First-principles data

Crystal & Symmetry & measured & Theory & Remark & Result \\
\hline
tetragonal Tl$_2$SrF$_4$ & I4/mmm & - & HSE06 & - & calculated smallest direct gap 4.66 eV \\
rhombohedral KInO$_2$ & R$\bar{3}$m & - & HSE06 & - & calculated smallest direct gap 3.82 eV \\
orthorhombic TlPbErO$_3$ & Pnma & - & r²SCAN & 4f levels left out & calculated smallest direct gap 2.35 eV \\
monoclinic KLiZnO$_2$ & C2/m & - & r²SCAN & - & calculated smallest direct gap 2.87 eV \\
Rb9I7 & Fm-3m & - & HSE06 & - & calculated smallest direct gap 1.17 eV \\
monoclinic Ac$_3$Al$_3$Si$_3$O$_{12}$N$_2$ & C2 & - & HSE06 & - & calculated smallest direct gap 5.35 eV \\
rhombohedral RbBiSc$_2$O$_6$ & R$\bar{3}$ & - & r²SCAN & - & calculated smallest direct gap 2.82 eV \\
cubic Cs$_2$LiScBr$_6$ & Fm$\bar{3}$m & - & HSE06 & - & calculated smallest direct gap 4.38 eV \\
rhombohedral ordered K$_{0.5}$Li$_{0.5}$BiO$_3$ & R3 & - & HSE06+D3 & - & calculated smallest direct gap 1.15 eV; ρ 7.21 g cm⁻³; energy above the lowest-energy combination of other phases 115 meV atom⁻¹ \\
La2AsO2 & P-1 & - & HSE06 & - & calculated smallest direct gap 1.41 eV \\
orthorhombic CeZr$_2$O$_6$ & Pmmn & - & HSE06 & - & calculated smallest direct gap 4.00 eV \\
matlockite (PbClF) & - & optical gap 4.59 eV (single crystal, transmission edge), density 7.05 g/cm³ (tetragonal, 298 K) & HSE06+D3 & - & calculated smallest direct gap 4.62 eV; ρ 7.29 g cm⁻³; energy above the lowest-energy combination of other phases -41 meV atom⁻¹ \\
monoclinic CsYZn$_2$Se$_4$ & C2/m & - & HSE06 & - & calculated smallest direct gap 3.18 eV \\
tetragonal Li$_3$AgTe$_2$ & I$\bar{4}$2d & - & HSE06 & - & calculated smallest direct gap 2.70 eV \\
CaBeZnAs2 & P2/m & - & HSE06 & - & calculated smallest direct gap 1.24 eV \\
orthorhombic LiCe$_2$N$_3$ & Immm & - & HSE06 & - & calculated smallest direct gap 2.35 eV \\
monoclinic Ca$_2$P$_2$Se$_6$ & P2$_1$/c & - & HSE06 & - & calculated smallest direct gap 3.20 eV \\
monoclinic SnGeS$_3$ & P2$_1$/c & band gap 2.23 eV & HSE06 & - & calculated smallest direct gap 2.34 eV \\
K2Na8Ba2O7 & P-3m1 & - & r²SCAN & - & calculated smallest direct gap 2.76 eV \\
trigonal BaZrTeO$_6$ & P312 & - & r²SCAN & - & calculated smallest direct gap 3.27 eV \\
rhombohedral Lu$_2$CBr$_2$ & R$\bar{3}$m & - & HSE06 & - & calculated smallest direct gap 1.82 eV \\
tetragonal ordered AgI$_{0.5}$Br$_{0.5}$ & I4$_1$/amd & - & HSE06 & - & calculated smallest direct gap 3.49 eV \\
Li3 O3 Rb1 Zn1 & Cmme, orthorhombic & - & r²SCAN & - & calculated smallest direct gap 3.42 eV \\
Ba3AlN3 & P63/m & - & HSE06 & - & calculated smallest direct gap 1.22 eV \\